Simulation summary

We ran PET-OMAD-S (machine-learned potential) on STa (P-6m2) and found that its bulk elastic modulus is 196 GPa. When BiO4Sb (C2/c) is measured, the highest zone-centre phonon is 783 cm⁻¹ (powder, Raman). When BiO4Sb (I4_1/a) is calculated with DFT-PBEsol (remark: without LO-TO splitting), the highest phonon wavenumber at q = 0 (without LO–TO splitting) is 679 cm-1. When BeCd2HgS4 (R3m) is calculated with DFT-HSE06 (remark: without LO-TO splitting), the highest phonon wavenumber at q = 0 (without LO–TO splitting) is 616 cm-1. When Ba2OSb2Zn2 (P6_3/mmc) is calculated with AM05, the conduction-band effective mass is 0.23 m_0. When Cd5Hg2S6Se (Imm2) (-2% [100] uniaxial strain) is calculated with DFT-HSE06 (remark: without LO-TO splitting), the highest phonon wavenumber at q = 0 (without LO–TO splitting) is 295 cm-1. We ran AM05 on GePb5Sn2 (Cmm2) (+2% isotropic strain within the (001) plane) and found that its atomic volume is 38.0 Å^3/atom. When Nb3Ta2V (R-3m) is calculated with DFT-r2SCAN (remark: without LO-TO splitting), the highest phonon wavenumber at q = 0 (without LO–TO splitting) is 360 cm-1. We ran DFT-r2SCAN on Ti3Mg2 (R-3m) (-1.6% biaxial strain in the (0001) plane) and found that its a-axis lattice constant is 4.667 Å, its lattice parameter c is 14.72 Å, its density ρ is 3.449 g/cm³, its nearest-neighbor distance averaged over all atoms is 2.862 Å, its shortest Ti nearest-neighbour distance is 2.849 Å and its d_max from Ti to its first coordination shell is 2.997 Å. We ran DFT-PBEsol on Ca2LaY (P4mm) and found that its lowest zone-centre optic mode frequency (negative when imaginary) is 75.97 cm-1, its phonon-induced electrical resistivity parallel to the basal plane at 300 K is 111.5 micro-ohm cm, its phonon-induced electrical resistivity in the c direction at 300 K is 89.99 micro-ohm cm, its electron-phonon mass enhancement parameter λ is 1.013 and its electron mean free path at 300 K is 2.934 nm. We ran DFT-PBEsol on AsBe4K4P3 (Imm2) and found that its atomic volume is 20.8 Å^3/atom. We ran PET-MAD-S 1.6 (machine-learned potential) on Br6CaLaNa (P3) and found that its atomic volume is 28.2 Å^3/atom. We ran DFT-PBEsol on Pb3Zn2HgTe6 (C2/m) and found that its θD from the mean sound velocity is 153.3 K.